Simulation summary

## Co3Zn2Sn (P-3m1)
r²SCAN results
volume: 13 A^3/atom

## Ni4Pd3 (I4/mmm)
PBEsol+SOC results
N(E) within ~0.2 eV of E_F: 1.513 states/eV per atom
maximum local spin moment: 0.724 Bohr magnetons
largest absolute orbital contribution to an atom's magnetic moment: 0.061 Bohr magnetons

## Ir3Ge (Pm-3m)
HISS results
bulk modulus K: 328 GPa

## MgSc2N (P63/mmc)
AM05 results
remark: doubtful: it includes the strain energy of another functional's geometry
E_form: -1.0 eV atom⁻¹

## Li7Mg5Ni4Ag2 (Cm), +0.5% biaxial strain in the (001) plane
r²SCAN results
distance from nickel to the furthest atom in its first coordination sphere: 3.295 angstrom
relative change in the (001) interplanar spacing: -0.292 %

## C10H12N2 (P21/c), at 0.5 gigapascals
GW (G₀W₀@r2SCAN) results
computed direct band gap: 6.401 eV

## Zr2TiSn2Se10 (P3m1)
PET-MAD-S 1.6+D3(BJ) (machine-learned potential) results
E_form: -1.1 eV atom⁻¹

## AuCu (Pm-3m), at the lattice parameters of PdCu
WC+SOC results
N(E) within ~0.2 eV of E_F: 0.289 states/eV per atom
average v_F: 11.08 10⁵ m/s

## W4NiRhAl6 (P-3m1)
PET-OMat-S (machine-learned potential) results
bulk modulus K: 180 GPa

## NaSrFe2F7 (Imma)
r²SCAN results
maximum local spin moment: 3.710 Bohr magnetons

## Cs2CdPbO4 (P1)
HSE06 results
computed VBM–CBM gap: 1.9 eV

## Bi8Te3 (R-3m)
GFN1-xTB (tight binding) results
bulk modulus K: 69 GPa

## NaPbRhH6 (F-43m)
PBEsol+SOC results
directional harmonic mean hole mass ⟨1/m_h*⟩⁻¹: 0.995 m0

## VRuCoGa (F-43m)
N12 results
E_form: -0.4 eV atom⁻¹

## ordered Sr0.5Ca0.5F2 (P4/mmm)
HSE06 results
electron band mass: 0.55 m0

## Ag7AuAl2Sb (Cm)
r²SCAN results
E_form: 0.0 eV atom⁻¹

## C10H6F6N2O2 (P-1), at 2 gigapascals
rVV10 results
volume: 9 A^3/atom
expt.: C10H6F6N2O2 (P-1) at ambient pressure: volume 10.64 Å³/atom (294 K, diffraction)

## MnPtS2 (R-3m), spins alternating (0001) planes
r²SCAN results
total magnetic moment per atom: 0.0 μB per atom

## VAg8 (I4/mmm), no spin
LDA results
remark: doubtful: it includes the strain energy of another functional's geometry
energy difference E − E_FM (reference initialized as FM): 307.4 meV per V atom

## La6Co2Pd (P-31c)
PBEsol results
bulk modulus K: 23 GPa

## pyrite PtN2, under uniaxial strain of +1.5% in the [001] direction, other dimensions fixed
HSE06 results
computed VBM–CBM gap: 2.5 eV

## ZrTi6Sn4 (R-3m), -2% biaxial strain in the (0001) plane
MS1 results
N(E) within ~0.4 eV of E_F: 0.946 states/eV per atom

## C2H7N3S2 (P-1), at 2 GPa
r2SCAN+D3(BJ) results
volume: 9 A^3/atom

## Sc5AlTe4 (I4/m), at 0.5 gigapascals
r²SCAN results
a-axis lattice constant: 9.265 angstrom
unit-cell edge length c: 5.822 angstrom
mass per unit volume: 5.065 g/cm^3
average nearest-neighbor distance: 2.826 angstrom
⟨d_NN⟩ (Al site, 6-fold coordination): 2.793 angstrom

## NbCo2Al (P4/mmm)
PBEsol results
Debye temperature from elastic constants: 510.4 K

## PNS2Cl6 (Immm)
HSE06+D3 results
computed direct band gap: 2.895 eV
directional harmonic mean hole mass ⟨1/m_h*⟩⁻¹: 1.647 m0

## InAlB2N4 (P3m1)
mBJ results
threshold energy for strong absorption (10 per micrometer): 3.975 eV
optical reflectivity at a wavelength of 589 nm: 14.92 %
real refractive index (589 nm): 2.253
extinction coefficient at 589 nm: 0.102
real refractive index (193 nm): 2.444
extinction coefficient at 193 nm: 0.635

## AlB2-type CrB2 (P6/mmm), (0001) plane strained biaxially by +1%
AM05 results
total magnetic moment per atom: 0.1 μB per atom

## PtVMoS6 (Cm), at 2 gigapascals
mBEEF results
N(E) within ~0.2 eV of E_F: 0.333 states/eV per atom

## InBiS2 (C2/m), at 6 gigapascals
r²SCAN results
N(E) within ~0.2 eV of E_F: 0.117 states/eV per atom

## Ag5Li3 (P4/mmm), (110) plane strained biaxially by +0.5%
optB88-vdW results
N(E) within ~0.2 eV of E_F: 0.352 states/eV per atom

## Mn4C3O (Cmmm)
r²SCAN results
volume: 9 A^3/atom